Simulation summary

PdGeS3 (Pmma) by r2SCAN+rVV10 → magnetic moment 0.00 μB per atom
NaBiS₂ (Fd-3m) by r2SCAN → magnetic moment 0.00 μB per atom
Cu₂ZnI₄ (I-42m) by HSE06 → theoretical energy band gap 3.11 eV; vs experimental value: Cu2ZnI4 (I-42m): band gap = 3.1 eV (film, optical absorption)
Ti₃Ni₁₅Ru₅P₆ (Cm) by PBEsol → ρ 8.28 g/cm^3, total density of states (TDOS) at E_F 0.49 per eV per atom
Hg3HfCl6 (C2/m) by the Bethe-Salpeter equation (on r2SCAN's bands) → BSE-calculated electron–hole binding energy of the lowest-lying spin-singlet exciton 0.490 eV, first bright exciton energy above S_1 0.000 meV, total oscillator strength per unit volume of the lowest-energy bright exciton 5.17 per nm³, oscillator strength of the first bright exciton along its strongest polarization direction 15.5 per nm³, singlet–triplet energy gap ΔE_ST 617.5 meV
NaAlSe₂ (I4/mcm) by HSE06 → theoretical E_g^dir 3.51 eV
zinc-blende AlSb by r2SCAN → electronic contribution to the dielectric constant 10.21, frequency of the softest optical mode at the Brillouin-zone center 314 cm-1, maximum phonon frequency ω_max at Γ (with NAC) 334 cm-1, inverse effective dielectric constant (1/ε_∞ − 1/ε_0) 0.0112; vs experimental value: electronic permittivity = 10.24 (zincblende, from refractive index)
Ti₄SnC₃ (R-3m) by PBEsol → resistivity ρ at 300 K 21.4 μΩ·cm